Calculated properties

Within PBEsol, NbZnAgO4 (No. 82) (biaxially strained by +1.5% in the (001) plane) is found to have a V/N of 16.2 A^3/atom.
Within r2SCAN+D3(BJ), CO2 (No. 60) (6 GPa) is found to have a V/N of 10.8 A^3/atom. As measured, CO2 (Pa-3) at ambient pressure has a volume of 14.82 Å³/atom (150 K, diffraction).